Relaxed structures from a DFT study of Si on O's site in La2O3 (Ia-3)

They can include metastable forms and reference structures, such as a clean host or a free molecule. Learned potentials proposed many of the starting structures, and made any amorphous part.

A periodic cell (La32O47Si, charge +6), relaxed in r2SCAN with forces of up to 0.28 eV/Å left:
80
Lattice="0 0 -11.3787 0 11.3787 0 11.3787 0 0" pbc="T T T"
La 11.318 11.271 -11.355
La 8.613 2.503 -11.346
La 11.285 5.718 -11.303
La 5.764 5.753 -11.313
La 2.868 8.803 -11.324
La 2.737 3.178 -11.191
O 7.299 4.212 -10.253
O 9.818 9.943 -10.278
O 4.033 1.422 -10.244
O 1.54 7.17 -10.236
O 10.288 1.535 -9.935
O 1.105 4.099 -9.87
O 4.2 4.476 -9.949
O 6.812 7.231 -9.945
O 4.531 9.795 -9.923
O 7.161 1.141 -9.843
O 9.864 6.913 -9.753
O 1.465 10.226 -9.802
La 5.733 2.821 -8.939
La 0.002 8.508 -8.857
La 8.239 5.67 -8.561
La 2.52 5.76 -8.595
La 3.191 11.306 -8.553
La 8.835 11.374 -8.581
La 5.689 8.531 -8.253
La 11.341 2.846 -8.219
O 9.918 4.493 -7.288
O 4.259 6.835 -7.307
O 7.154 10.208 -7.283
O 4.624 1.552 -7.187
O 6.805 4.108 -7.18
O 1.187 7.26 -7.167
O 10.21 9.803 -7.176
O 1.509 1.222 -7.104
O 1.656 4.267 -6.966
O 9.787 1.421 -6.878
O 7.265 7.134 -6.871
O 4.154 9.898 -6.827
La 2.923 2.635 -6.076
La 8.54 3.16 -5.782
La 5.809 5.795 -5.799
La 11.279 11.237 -5.817
La 5.802 11.297 -5.795
La 0.036 5.654 -5.702
La 2.848 8.157 -5.742
La 8.54 8.806 -5.712
O 9.812 7.138 -4.556
O 1.577 9.947 -4.613
O 7.263 1.419 -4.487
O 10.178 4.067 -4.276
O 6.849 9.74 -4.264
O 7.12 4.553 -4.156
O 4.436 7.05 -4.221
O 9.921 10.197 -4.174
O 1.407 6.917 -4.103
O 2.132 3.579 -3.938
O 3.957 1.677 -3.849
La 11.31 8.522 -3.183
La 6.134 2.811 -3.072
Si 3.028 2.686 -2.921
La 8.84 5.754 -2.884
La 2.681 10.956 -2.899
La 8.284 11.278 -2.832
La 2.901 5.844 -2.733
La 5.737 8.417 -2.57
La 11.267 3.057 -2.523
O 2.081 1.763 -1.951
O 4.038 3.626 -2.034
O 10.061 1.171 -1.628
O 7.143 6.798 -1.577
O 4.291 10.085 -1.634
O 10.185 7.302 -1.476
O 1.262 9.828 -1.497
O 6.976 1.554 -1.44
O 1.368 4.598 -1.374
O 9.75 4.24 -1.228
O 7.27 9.877 -1.202
O 4.098 7.066 -1.125
La 8.531 8.22 -0.011
La 5.709 11.341 -0.022

A periodic cell (La32O47Si, charge +6), relaxed in HSE06:
80
Lattice="0 0 -11.3787 0 11.3787 0 11.3787 0 0" pbc="T T T"
La 5.767 5.74 -11.362
La 8.555 8.242 -11.353
La 5.689 0.028 -11.325
La 8.475 2.597 -11.311
La 2.998 3.331 -11.264
La 0.017 5.713 -11.289
La 2.98 8.808 -11.239
La 11.319 -0.001 -10.956
O 4.016 1.45 -10.271
O 7.322 4.232 -10.205
O 1.597 7.171 -10.201
O 9.819 9.989 -10.132
O 10.184 1.652 -9.893
O 1.217 4.113 -9.886
O 6.914 7.298 -9.905
O 4.532 9.778 -9.888
O 7.133 1.202 -9.773
O 4.258 4.551 -9.812
O 9.951 6.875 -9.779
O 1.48 10.198 -9.756
La 5.739 2.899 -8.837
La 0.008 8.469 -8.799
La 3.22 0.009 -8.494
La 8.781 0.05 -8.451
La 2.552 5.713 -8.507
La 8.243 5.707 -8.519
La 0.022 2.911 -8.161
La 5.724 8.519 -8.204
O 9.94 4.53 -7.266
O 4.286 6.843 -7.286
O 1.518 1.196 -7.166
O 4.554 1.643 -7.18
O 1.207 7.276 -7.16
O 7.159 10.22 -7.25
O 6.886 4.112 -7.145
O 10.194 9.78 -7.075
O 9.855 1.43 -6.816
O 1.6 4.25 -6.82
O 7.332 7.183 -6.822
O 4.138 9.944 -6.82
La 0.067 11.3 -5.898
La 5.739 0.034 -5.753
La 3.018 2.642 -5.809
La 0.008 5.741 -5.763
La 8.537 3.188 -5.69
La 5.74 5.704 -5.68
La 2.932 8.142 -5.723
La 8.456 8.82 -5.724
O 1.649 9.818 -4.57
O 7.234 1.493 -4.515
O 4.162 4.245 -4.526
O 9.843 7.297 -4.466
O 10.236 4.217 -4.253
O 4.172 1.231 -4.172
O 4.571 7.276 -4.19
O 6.883 9.847 -4.204
O 7.194 4.556 -4.091
O 1.484 6.762 -4.086
O 10.215 10.582 -3.701
O 0.741 1.097 -3.604
La 5.722 2.919 -3.168
La 0.071 8.324 -3.184
La 2.842 11.118 -3.147
La 7.986 0.028 -2.821
La 3.252 5.703 -2.829
La 8.809 5.775 -2.844
Si 11.157 0.102 -2.724
La 11.311 3.242 -2.587
La 5.719 8.5 -2.479
O 0.731 10.528 -1.793
O 10.234 1.029 -1.746
O 7.206 6.908 -1.551
O 1.526 4.454 -1.543
O 4.137 10.174 -1.542
O 6.897 1.597 -1.435
O 4.592 4.154 -1.435
O 10.318 7.294 -1.428
O 9.785 4.226 -1.208
O 4.145 7.181 -1.104
O 7.224 9.946 -1.127

A periodic cell (La32O47Si, charge +5, net moment 1 μB), relaxed in HSE06 with forces of up to 0.11 eV/Å left:
80
Lattice="0 0 -11.3787 0 11.3787 0 11.3787 0 0" pbc="T T T"
La 5.77 5.728 -11.352
La 8.567 8.251 -11.358
La 5.67 0.051 -11.324
La 8.483 2.586 -11.317
La 2.977 3.293 -11.295
La 0.032 5.713 -11.289
La 2.996 8.803 -11.23
La 11.366 0.028 -11.018
O 4.107 1.499 -10.181
O 7.343 4.232 -10.205
O 1.612 7.179 -10.193
O 9.842 9.992 -10.142
O 10.192 1.645 -9.91
O 1.229 4.123 -9.882
O 6.921 7.302 -9.902
O 4.542 9.789 -9.892
O 7.155 1.194 -9.786
O 4.281 4.557 -9.79
O 9.954 6.886 -9.771
O 1.492 10.205 -9.775
La 5.749 2.896 -8.834
La 0.019 8.483 -8.808
La 3.228 0.026 -8.507
La 8.799 0.039 -8.471
La 2.571 5.719 -8.506
La 8.255 5.709 -8.512
La 0.028 2.907 -8.175
La 5.728 8.526 -8.2
O 9.954 4.528 -7.259
O 4.294 6.855 -7.267
O 1.525 1.203 -7.184
O 4.56 1.65 -7.158
O 7.165 10.222 -7.246
O 6.912 4.121 -7.126
O 1.213 7.287 -7.146
O 10.196 9.768 -7.079
O 9.864 1.428 -6.834
O 1.615 4.248 -6.83
O 7.339 7.191 -6.821
O 4.137 9.949 -6.849
La 0.086 11.292 -5.905
La 3.018 2.64 -5.806
La 5.715 0.023 -5.744
La 8.558 3.175 -5.674
La 0.029 5.726 -5.749
La 5.755 5.713 -5.673
La 2.929 8.179 -5.699
La 8.469 8.833 -5.71
O 7.213 1.494 -4.52
O 4.166 4.247 -4.535
O 9.842 7.27 -4.477
O 1.651 9.854 -4.534
O 4.158 1.219 -4.177
O 10.281 4.187 -4.223
O 4.579 7.273 -4.19
O 6.866 9.835 -4.207
O 7.206 4.545 -4.08
O 1.503 6.779 -4.099
O 10.127 10.526 -3.755
O 0.599 1.064 -3.695
La 5.698 2.918 -3.166
La 0.067 8.325 -3.195
La 2.78 11.234 -3.02
La 7.947 0.025 -2.821
Si 11.06 0.065 -2.776
La 3.253 5.707 -2.822
La 8.832 5.752 -2.833
La 11.374 3.191 -2.532
La 5.711 8.497 -2.479
O 10.14 0.992 -1.792
O 0.603 10.463 -1.842
O 7.217 6.9 -1.551
O 1.52 4.555 -1.53
O 4.133 10.157 -1.545
O 6.874 1.606 -1.436
O 4.593 4.167 -1.434
O 10.317 7.284 -1.432
O 9.814 4.204 -1.194
O 4.156 7.178 -1.096
O 7.205 9.946 -1.117

A periodic cell (La32O47Si, charge +4), relaxed in HSE06:
80
Lattice="0 0 -11.3787 0 11.3787 0 11.3787 0 0" pbc="T T T"
La 8.476 2.556 -11.359
La 5.67 0.029 -11.334
La 0.023 5.701 -11.315
La 2.988 8.793 -11.253
La 0.081 0.129 -11.163
O 4.109 1.47 -10.204
O 7.343 4.221 -10.242
O 1.604 7.176 -10.221
O 9.86 9.996 -10.195
O 10.193 1.658 -9.956
O 1.204 4.109 -9.912
O 6.91 7.293 -9.934
O 4.542 9.769 -9.908
O 7.157 1.18 -9.822
O 4.285 4.555 -9.805
O 9.941 6.892 -9.799
O 1.516 10.222 -9.845
La 5.734 2.898 -8.879
La 0.01 8.514 -8.875
La 3.222 0.016 -8.54
La 8.828 0.021 -8.539
La 2.569 5.71 -8.547
La 8.244 5.708 -8.541
La 0.016 2.898 -8.201
La 5.732 8.52 -8.214
O 9.942 4.52 -7.286
O 4.283 6.862 -7.281
O 7.159 10.233 -7.261
O 1.524 1.202 -7.197
O 4.569 1.636 -7.19
O 6.903 4.124 -7.156
O 1.202 7.302 -7.175
O 10.207 9.766 -7.113
O 9.865 1.421 -6.871
O 1.611 4.249 -6.87
O 4.122 9.94 -6.891
O 7.34 7.198 -6.848
La 3.033 2.647 -5.861
La 0.086 11.269 -5.921
La 0.024 5.709 -5.767
La 5.672 -0.001 -5.745
La 8.568 3.157 -5.693
La 5.756 5.723 -5.699
La 2.901 8.201 -5.709
La 8.475 8.852 -5.72
O 7.176 1.481 -4.556
O 4.161 4.263 -4.576
O 9.816 7.227 -4.513
O 1.631 9.94 -4.539
O 10.322 4.117 -4.251
O 4.074 1.258 -4.173
O 4.566 7.28 -4.218
O 6.827 9.812 -4.239
O 7.213 4.529 -4.111
O 1.507 6.805 -4.146
O 10.026 10.449 -3.839
La 5.684 2.92 -3.207
La 0.033 8.333 -3.221
Si 11.018 0.07 -2.913
La 3.236 5.713 -2.855
La 8.862 5.7 -2.853
La 2.649 0.008 -2.848
La 7.92 0.011 -2.845
La 0.05 3.078 -2.467
La 5.689 8.493 -2.495
O 10.036 0.935 -1.855
O 0.448 10.366 -1.899
O 1.498 4.625 -1.567
O 7.211 6.875 -1.597
O 6.823 1.597 -1.463
O 4.567 4.148 -1.489
O 10.293 7.249 -1.466
O 4.095 10.171 -1.546
O 1.642 1.549 -1.261
O 9.842 4.158 -1.198
O 4.149 7.168 -1.127
O 7.178 9.925 -1.139
La 2.904 3.22 -0.006
La 5.749 5.702 -0.005
La 8.573 8.253 -0.013

A periodic cell (La32O47Si, charge +3, net moment 1 μB), relaxed in HSE06:
80
Lattice="0 0 -11.3787 0 11.3787 0 11.3787 0 0" pbc="T T T"
La 8.483 2.558 -11.365
La 5.655 0.037 -11.341
La 0.012 5.687 -11.334
La 2.966 8.815 -11.281
La 0.085 0.134 -11.144
O 4.103 1.474 -10.208
O 7.339 4.223 -10.247
O 1.591 7.187 -10.233
O 9.847 9.989 -10.172
O 10.186 1.667 -9.946
O 1.201 4.12 -9.918
O 6.91 7.288 -9.937
O 4.539 9.761 -9.927
O 7.153 1.177 -9.82
O 4.282 4.559 -9.811
O 9.937 6.898 -9.803
O 1.511 10.207 -9.841
La 5.724 2.888 -8.878
La 0.009 8.519 -8.857
La 2.57 5.727 -8.562
La 3.223 0.017 -8.529
La 8.839 0.028 -8.524
La 8.249 5.71 -8.545
La 0.027 2.902 -8.207
La 5.737 8.526 -8.219
O 1.52 1.2 -7.264
O 9.954 4.534 -7.286
O 4.286 6.872 -7.287
O 7.182 10.218 -7.272
O 4.594 1.579 -7.208
O 6.897 4.134 -7.169
O 1.201 7.294 -7.168
O 10.24 9.807 -7.083
O 9.86 1.449 -6.865
O 1.636 4.261 -6.909
O 7.352 7.202 -6.857
O 4.134 9.927 -6.892
La 0.101 11.355 -5.872
La 3.029 2.684 -5.847
La 5.679 0.007 -5.744
La 8.564 3.174 -5.695
La 0.05 5.669 -5.74
La 5.76 5.734 -5.702
La 2.897 8.211 -5.709
La 8.502 8.854 -5.722
O 7.221 1.481 -4.559
O 4.197 4.266 -4.589
O 9.832 7.219 -4.52
O 1.632 9.955 -4.543
O 4.202 1.218 -4.176
O 10.245 4.14 -4.234
O 4.557 7.278 -4.223
O 6.847 9.787 -4.239
O 7.201 4.543 -4.119
O 1.518 6.805 -4.145
O 10.006 10.4 -3.79
La 5.7 2.911 -3.213
La 0.037 8.324 -3.221
Si 10.999 0.024 -2.861
La 2.619 0.093 -2.901
La 3.224 5.677 -2.87
La 8.865 5.687 -2.85
La 7.913 -0.001 -2.841
La 0.077 3.039 -2.521
La 5.661 8.499 -2.499
O 10.008 0.887 -1.805
O 0.436 10.319 -1.849
O 1.49 4.619 -1.556
O 7.193 6.883 -1.597
O 4.063 10.205 -1.569
O 6.828 1.597 -1.46
O 4.567 4.139 -1.491
O 10.282 7.249 -1.469
O 1.611 1.538 -1.204
O 9.832 4.162 -1.2
O 4.131 7.167 -1.134
O 7.155 9.921 -1.132
La 2.892 3.221 -0.008
La 5.741 5.704 -0.013
La 8.567 8.255 -0.015

A periodic cell (La32O47Si, charge +2), relaxed in HSE06:
80
Lattice="0 0 -11.3787 0 11.3787 0 11.3787 0 0" pbc="T T T"
La 5.676 0.025 -11.35
La 0.031 5.748 -11.332
La 2.972 8.762 -11.285
O 9.847 9.925 -10.258
O 4.119 1.498 -10.218
O 7.353 4.209 -10.237
O 1.605 7.133 -10.157
O 10.25 1.574 -10.036
O 1.19 4.125 -9.919
O 6.862 7.27 -9.914
O 4.594 9.872 -9.866
O 7.189 1.204 -9.828
O 4.275 4.542 -9.802
O 9.93 6.867 -9.788
O 1.477 10.244 -9.754
La 5.737 2.886 -8.883
La 0.022 8.515 -8.882
La 3.201 0.029 -8.572
La 8.859 0.014 -8.612
La 2.556 5.694 -8.518
La 8.229 5.706 -8.531
La 0 2.893 -8.24
La 5.71 8.552 -8.21
O 9.928 4.532 -7.271
O 4.266 6.872 -7.27
O 7.146 10.255 -7.282
O 1.5 1.24 -7.224
O 4.536 1.663 -7.175
O 1.192 7.311 -7.153
O 10.179 9.756 -7.17
O 6.897 4.126 -7.149
O 9.833 1.44 -6.944
O 4.089 9.952 -6.882
O 1.582 4.256 -6.848
O 7.326 7.205 -6.837
La 0.061 11.286 -5.976
La 2.966 2.613 -5.808
La 5.634 0.015 -5.745
La 8.57 3.169 -5.687
La 5.738 5.729 -5.696
La 0.002 5.771 -5.72
La 2.872 8.22 -5.697
La 8.493 8.889 -5.712
O 7.14 1.51 -4.584
O 4.125 4.276 -4.573
O 1.584 9.956 -4.568
O 9.807 7.271 -4.503
O 6.806 9.82 -4.258
O 4.056 1.229 -4.154
O 10.288 4.186 -4.231
O 4.552 7.295 -4.226
O 7.191 4.544 -4.117
O 1.481 6.879 -4.106
O 9.925 10.562 -4.018
La 5.639 2.912 -3.215
La 0.09 8.528 -3.078
Si 10.937 0.177 -3.018
La 7.884 0.042 -2.872
La 8.875 5.762 -2.867
La 3.212 5.751 -2.85
La 2.55 11.261 -2.755
La 0.024 3.109 -2.478
La 5.7 8.509 -2.496
O 9.929 1.117 -1.965
O 1.499 4.631 -1.562
O 7.193 6.861 -1.588
O 4.294 10.225 -1.575
O 6.826 1.637 -1.476
O 4.531 4.133 -1.486
O 10.228 7.286 -1.448
O 1.44 9.478 -1.342
O 1.599 1.499 -1.22
O 9.841 4.216 -1.182
O 4.192 7.131 -1.157
O 7.247 9.93 -1.145
La 8.533 2.537 -0.008
La 2.873 3.204 -0.005
La 5.742 5.674 -0.016
La 8.536 8.223 -0.003
La 0.106 11.283 -0.014

A periodic cell (La32O47Si, charge +1, net moment 1 μB), relaxed in HSE06:
80
Lattice="0 0 -11.3787 0 11.3787 0 11.3787 0 0" pbc="T T T"
La 2.863 8.833 -11.368
La 8.495 2.476 -11.319
La 2.904 3.195 -11.318
La 0.019 5.74 -11.294
La 0.002 11.317 -11.314
O 4.119 1.455 -10.198
O 7.274 4.207 -10.19
O 1.584 7.18 -10.201
O 9.833 9.864 -10.236
O 10.238 1.564 -9.92
O 1.168 4.095 -9.901
O 6.862 7.257 -9.933
O 4.531 9.785 -9.926
O 7.122 1.14 -9.82
O 4.271 4.529 -9.808
O 9.922 6.862 -9.763
O 1.476 10.197 -9.761
La 5.711 2.839 -8.867
La 0.009 8.52 -8.851
La 2.592 5.72 -8.56
La 8.783 11.306 -8.59
La 8.214 5.682 -8.528
La 3.189 11.359 -8.527
La 5.697 8.514 -8.213
La 0.001 2.825 -8.145
O 9.927 4.548 -7.262
O 1.489 1.128 -7.191
O 4.579 1.574 -7.159
O 4.261 6.866 -7.239
O 7.124 10.166 -7.245
O 6.859 4.078 -7.139
O 1.191 7.295 -7.127
O 10.187 9.741 -7.145
O 9.576 1.334 -7.022
O 1.771 4.311 -6.965
O 7.282 7.131 -6.856
O 4.116 9.908 -6.854
La 2.993 2.615 -5.803
La 8.508 3.084 -5.756
La 0.095 5.733 -5.761
La 11.262 11.279 -5.804
La 5.738 5.699 -5.668
La 2.886 8.219 -5.67
La 8.505 8.813 -5.673
La 5.687 11.339 -5.676
Si 0.046 2.775 -4.87
O 7.245 1.439 -4.529
O 4.177 4.234 -4.543
O 9.83 7.076 -4.532
O 1.567 10.008 -4.523
O 4.547 7.267 -4.21
O 6.851 9.776 -4.212
O 4.134 1.188 -4.128
O 10.386 3.918 -4.088
O 7.235 4.487 -4.108
O 1.487 6.871 -4.118
O 9.903 10.168 -4.129
La 5.707 2.836 -3.177
La 0.009 8.524 -3.177
La 3.181 5.669 -2.836
La 8.887 5.679 -2.813
La 2.567 11.308 -2.785
La 8.222 11.377 -2.837
La 5.71 8.51 -2.51
La 11.371 2.873 -2.038
O 7.194 6.827 -1.621
O 4.215 10.209 -1.613
O 9.892 1.104 -1.475
O 6.841 1.564 -1.466
O 4.552 4.099 -1.467
O 1.505 4.592 -1.456
O 10.227 7.275 -1.463
O 1.195 9.766 -1.455
O 4.132 7.136 -1.152
O 7.272 9.905 -1.155
O 1.636 1.427 -1.148
O 9.748 4.27 -1.053
La 5.732 5.672 -0.018
La 8.542 8.193 -0.004
La 5.68 11.369 -0.011

A periodic cell (La32O47Si), relaxed in HSE06 with forces of up to 0.10 eV/Å left:
80
Lattice="0 0 -11.3787 0 11.3787 0 11.3787 0 0" pbc="T T T"
La 2.855 8.843 -11.373
La 8.497 2.47 -11.311
La 2.894 3.2 -11.327
La 0.007 5.732 -11.298
La 0.005 11.317 -11.311
O 4.107 1.455 -10.199
O 7.277 4.205 -10.184
O 1.563 7.197 -10.224
O 9.835 9.857 -10.239
O 10.244 1.562 -9.918
O 1.164 4.096 -9.92
O 6.861 7.255 -9.933
O 4.534 9.783 -9.93
O 7.112 1.137 -9.818
O 4.279 4.527 -9.817
O 9.915 6.866 -9.758
O 1.477 10.193 -9.752
La 5.71 2.837 -8.853
La 0.006 8.514 -8.828
La 2.602 5.75 -8.59
La 8.785 11.298 -8.594
La 8.219 5.67 -8.512
La 3.192 11.361 -8.516
La 5.7 8.515 -8.212
La 0.009 2.83 -8.14
O 9.944 4.553 -7.272
O 1.487 1.123 -7.218
O 4.577 1.56 -7.164
O 4.271 6.87 -7.24
O 7.118 10.169 -7.245
O 9.579 1.343 -7.053
O 6.867 4.077 -7.136
O 1.207 7.285 -7.129
O 10.164 9.747 -7.149
O 1.847 4.302 -7.048
O 7.285 7.132 -6.856
O 4.115 9.902 -6.85
La 2.939 2.641 -5.794
La 11.254 11.322 -5.785
La 8.574 3.07 -5.711
La 0.135 5.628 -5.71
La 5.747 5.687 -5.664
La 2.874 8.213 -5.674
La 8.517 8.808 -5.666
La 5.681 11.352 -5.674
Si 0.061 2.766 -4.816
O 7.247 1.437 -4.525
O 4.178 4.235 -4.548
O 9.838 7.09 -4.534
O 1.571 10.007 -4.522
O 4.548 7.267 -4.209
O 6.851 9.777 -4.208
O 4.138 1.18 -4.119
O 10.328 3.999 -4.083
O 7.215 4.491 -4.093
O 1.502 6.871 -4.107
O 9.899 10.152 -4.126
La 5.699 2.829 -3.188
La 0.008 8.517 -3.192
La 8.243 0.006 -2.846
La 3.171 5.652 -2.84
La 8.902 5.673 -2.842
La 2.546 11.327 -2.799
La 5.71 8.509 -2.509
La 11.354 2.867 -2.05
O 7.188 6.833 -1.619
O 4.207 10.216 -1.622
O 6.842 1.569 -1.468
O 4.552 4.092 -1.472
O 10.229 7.278 -1.464
O 1.193 9.771 -1.459
O 9.876 1.088 -1.443
O 1.505 4.606 -1.449
O 7.272 9.911 -1.152
O 1.628 1.434 -1.141
O 4.126 7.135 -1.146
O 9.725 4.27 -1.047
La 5.735 5.667 -0.024
La 8.543 8.188 -0.01
La 5.675 11.376 -0.017

A periodic cell (La32O47Si, charge -1, net moment 1 μB), relaxed in HSE06 with forces of up to 0.11 eV/Å left:
80
Lattice="0 0 -11.3787 0 11.3787 0 11.3787 0 0" pbc="T T T"
La 8.486 2.472 -11.308
La 2.888 3.195 -11.324
La 0.004 5.747 -11.293
La 0.007 11.322 -11.309
O 4.118 1.452 -10.215
O 7.265 4.203 -10.174
O 1.569 7.193 -10.223
O 9.832 9.864 -10.234
O 10.226 1.565 -9.923
O 1.158 4.103 -9.928
O 6.863 7.247 -9.929
O 4.545 9.765 -9.949
O 7.113 1.131 -9.816
O 4.273 4.523 -9.817
O 1.485 10.174 -9.78
O 9.918 6.872 -9.743
La 5.703 2.831 -8.839
La 0.016 8.526 -8.817
La 2.595 5.744 -8.578
La 8.804 11.306 -8.575
La 8.225 5.66 -8.5
La 3.196 11.358 -8.531
La 0.016 2.83 -8.158
La 5.703 8.507 -8.205
O 1.481 1.112 -7.368
O 9.944 4.547 -7.253
O 7.127 10.164 -7.255
O 4.588 1.524 -7.175
O 4.274 6.862 -7.246
O 10.173 9.753 -7.158
O 6.877 4.07 -7.136
O 1.794 4.305 -7.064
O 1.219 7.285 -7.129
O 9.596 1.363 -7.042
O 7.29 7.127 -6.856
O 4.122 9.89 -6.852
La 11.281 0.007 -5.758
La 2.879 2.61 -5.788
La 8.609 3.071 -5.68
La 0.147 5.598 -5.681
La 5.737 5.662 -5.673
La 2.871 8.214 -5.671
La 8.54 8.818 -5.672
La 5.682 11.354 -5.677
Si 0.128 2.754 -4.739
O 7.249 1.433 -4.525
O 4.189 4.225 -4.534
O 9.833 7.104 -4.524
O 1.579 9.985 -4.519
O 4.551 7.256 -4.218
O 6.861 9.769 -4.213
O 4.179 1.164 -4.112
O 10.274 4.044 -4.086
O 7.205 4.498 -4.087
O 1.507 6.886 -4.098
O 9.903 10.15 -4.12
La 5.699 2.825 -3.195
La 0.011 8.525 -3.198
La 8.257 0.012 -2.857
La 3.154 5.623 -2.864
La 8.89 5.683 -2.844
La 2.533 11.356 -2.829
La 5.702 8.509 -2.521
La 11.332 2.889 -2.029
O 7.174 6.846 -1.606
O 4.209 10.216 -1.632
O 6.843 1.567 -1.466
O 4.547 4.082 -1.466
O 10.226 7.293 -1.454
O 1.181 9.787 -1.466
O 9.867 1.083 -1.43
O 1.503 4.622 -1.428
O 4.124 7.13 -1.152
O 7.277 9.908 -1.154
O 1.618 1.443 -1.135
O 9.698 4.294 -1.032
La 5.728 5.667 -0.024
La 8.541 8.192 -0.003
La 2.85 8.844 -0.016
La 5.678 11.37 -0.031

A periodic cell (La32O47Si, charge -2), relaxed in HSE06 with forces of up to 0.15 eV/Å left:
80
Lattice="0 0 -11.3787 0 11.3787 0 11.3787 0 0" pbc="T T T"
La 5.69 5.685 -11.368
La 0.009 0.004 -11.33
La 8.483 2.493 -11.32
La 2.835 3.2 -11.326
La 11.353 5.758 -11.3
La 8.511 8.219 -11.343
O 4.118 1.457 -10.25
O 7.252 4.213 -10.158
O 1.56 7.197 -10.241
O 9.818 9.9 -10.237
O 4.564 9.723 -9.985
O 10.2 1.592 -9.908
O 1.127 4.127 -9.91
O 6.863 7.221 -9.884
O 7.113 1.14 -9.827
O 4.243 4.523 -9.788
O 1.491 10.161 -9.827
O 9.906 6.87 -9.723
La 5.719 2.835 -8.853
La 0.016 8.519 -8.84
La 2.543 5.748 -8.56
La 3.24 11.318 -8.579
La 8.807 11.338 -8.568
La 8.241 5.632 -8.466
La 5.702 8.485 -8.199
La 0.043 2.797 -8.133
O 1.517 1.058 -7.557
O 4.267 6.835 -7.253
O 7.131 10.154 -7.277
O 4.678 1.44 -7.235
O 9.966 4.504 -7.168
O 10.139 9.717 -7.219
O 6.898 4.051 -7.117
O 1.203 7.292 -7.127
O 9.656 1.358 -6.99
O 1.773 4.297 -7.022
O 7.298 7.106 -6.85
O 4.128 9.852 -6.847
La 3.045 2.628 -5.912
La 11.364 11.272 -5.852
La 5.746 5.644 -5.667
La 2.863 8.172 -5.67
La 8.557 8.807 -5.687
La 5.711 11.321 -5.674
La 8.704 3.086 -5.562
La 0.122 5.468 -5.53
Si 0.631 2.309 -4.662
O 7.288 1.419 -4.496
O 4.202 4.221 -4.548
O 9.843 7.17 -4.515
O 1.599 9.941 -4.543
O 4.236 1.145 -4.156
O 4.556 7.24 -4.209
O 6.88 9.743 -4.21
O 9.918 10.153 -4.162
O 7.127 4.513 -4.051
O 1.507 6.856 -4.062
O 10.023 4.308 -4.004
La 5.702 2.814 -3.189
La 0.011 8.538 -3.199
La 2.465 0.083 -2.895
La 3.163 5.599 -2.856
La 8.284 11.377 -2.859
La 8.808 5.78 -2.819
La 5.66 8.536 -2.514
La 11.243 2.997 -2.147
O 4.191 10.251 -1.645
O 6.846 1.569 -1.468
O 7.085 6.915 -1.526
O 1.153 9.851 -1.493
O 9.844 1.132 -1.442
O 4.533 4.074 -1.448
O 1.472 4.655 -1.43
O 10.197 7.364 -1.421
O 4.085 7.13 -1.156
O 7.275 9.926 -1.157
O 1.554 1.512 -1.126
O 9.631 4.362 -1
La 5.671 0.004 -0.058
La 2.821 8.872 -0.062

A periodic cell (La32O47Si, charge +6), relaxed in DD-RSH-CAM:
80
Lattice="0 0 -11.3787 0 11.3787 0 11.3787 0 0" pbc="T T T"
La 5.774 5.734 -11.368
La 8.552 8.237 -11.351
La 5.693 0.034 -11.324
La 8.476 2.592 -11.311
La 3.008 3.346 -11.253
La 0.024 5.719 -11.292
La 2.997 8.802 -11.233
La 11.299 11.356 -10.966
O 4.024 1.456 -10.268
O 7.329 4.227 -10.202
O 1.599 7.174 -10.194
O 9.812 9.981 -10.12
O 10.187 1.64 -9.901
O 1.221 4.127 -9.881
O 6.916 7.29 -9.906
O 4.534 9.782 -9.888
O 7.137 1.205 -9.774
O 4.267 4.557 -9.807
O 9.958 6.876 -9.78
O 1.477 10.199 -9.77
La 5.745 2.9 -8.842
La 0.014 8.467 -8.797
La 3.221 0.01 -8.498
La 2.549 5.717 -8.504
La 8.245 5.707 -8.519
La 8.785 0.047 -8.447
La 0.023 2.909 -8.162
La 5.723 8.521 -8.202
O 9.945 4.527 -7.259
O 4.286 6.85 -7.28
O 1.518 1.197 -7.16
O 4.56 1.639 -7.187
O 1.207 7.271 -7.156
O 7.16 10.219 -7.246
O 6.89 4.116 -7.147
O 10.197 9.786 -7.065
O 9.853 1.434 -6.823
O 1.601 4.249 -6.825
O 7.33 7.187 -6.827
O 4.141 9.944 -6.829
La 0.062 11.31 -5.892
La 5.736 0.028 -5.752
La 3.033 2.641 -5.824
La 0.018 5.733 -5.754
La 8.534 3.194 -5.687
La 5.742 5.707 -5.679
La 2.93 8.146 -5.72
La 8.456 8.819 -5.729
O 1.654 9.823 -4.564
O 7.223 1.492 -4.515
O 4.171 4.244 -4.53
O 9.84 7.295 -4.466
O 4.157 1.226 -4.179
O 10.236 4.219 -4.245
O 4.57 7.272 -4.191
O 6.888 9.845 -4.208
O 7.195 4.557 -4.092
O 1.487 6.77 -4.083
O 10.217 10.595 -3.693
O 0.72 1.09 -3.592
La 5.722 2.92 -3.177
La 0.062 8.326 -3.193
La 2.821 11.125 -3.143
La 7.98 0.026 -2.824
La 3.258 5.7 -2.828
La 8.813 5.777 -2.841
Si 11.145 0.106 -2.724
La 11.304 3.238 -2.578
La 5.714 8.501 -2.475
O 10.23 1.021 -1.755
O 0.707 10.538 -1.806
O 7.206 6.911 -1.551
O 1.527 4.443 -1.545
O 4.124 10.17 -1.548
O 6.902 1.592 -1.436
O 4.594 4.156 -1.437
O 10.317 7.294 -1.43
O 9.785 4.227 -1.209
O 4.157 7.177 -1.101
O 7.214 9.945 -1.13
